Simulation summary

| formula | space group | case | measured | method | result |
|---|---|---|---|---|---|
| HfZr3O8 | No. 38 | uniaxially strained by +2.25% along [010] | - | DFT-PBE | longest center-to-vertex distance in the Hf coordination polyhedron 2.093 Å; average strain perpendicular to the loading direction -0.722 % |
| CoPd | R-3m | - | CoPd (alloy, Fm-3m): ordered moment 2 μB (for Co, neutron diffuse scattering) | DFT-PBE | N(E) within ~0.2 eV of E_F 1.163 states/eV per atom; average v_F 3.379 10⁵ m/s; spin polarisation of the electronic states near the Fermi level -75.36 %; maximum local spin moment 1.958 Bohr magnetons |